Simulation summary

formula; theory; log10(aqueous solubility in mol/kg) at pH 13, 1 V
garnet-type Ca₃In₂Si₃O₁₂; a Pourbaix diagram (r2SCAN, with tabulated energies of ions and oxides); -4.0